Calculated properties

Q: What does revPBE give for tetragonal spinel LiZnNbO4 in P4322?
A: The high-frequency relative permittivity is 4.46.

Task: estimate the r2SCAN+D3 result for beta-SiC.
Answer: high-frequency relative permittivity 6.50
In experiments on it, the electronic permittivity is 6.52 (3C).

Task: estimate the HSE06 hybrid DFT result for Fe2MgO4 in Imma (on the r2SCAN structure) (remark: on the structure from r²SCAN).
Answer: high-frequency relative permittivity 4.69

Task: estimate the PBEsol+U result for FeCaSi2O6 in C2/c (remark: on the crystal relaxed again in that, with a U of 3.5 eV on Fe).
Answer: high-frequency relative permittivity 3.36

Task: estimate the DFT-LDA result for scheelite-type WBaO4.
Answer: high-frequency relative permittivity 3.67

Task: estimate the PBE0 result for KTiO5As in Pna2_1.
Answer: high-frequency relative permittivity 3.18

Q: What does HSE06 hybrid DFT give for rutile MnF2?
A: The high-frequency relative permittivity is 2.28.
Experimentally, MnF2 (P42/mnm) has an electronic permittivity of 2.25 (rutile, single crystal, along c, infrared reflectivity).

Q: What does revPBE give for monoclinic WMgO4?
A: The high-frequency relative permittivity is 4.26.